Computed values

crystal, symmetry, method, largest spin moment on one atom [μB], experiment
CrSBr, Pmmn, HSE03, 3.046, "ordered moment = 3.09 μB (orthorhombic FeOCl-type, for Cr, 1.8 K, neutron powder diffraction)"
2H-barium cobaltite, -, HSE06, 0.923, "ordered moment = 0.53 μB (hexagonal, chains of face-sharing CoO6 octahedra, for Co, neutron powder diffraction)"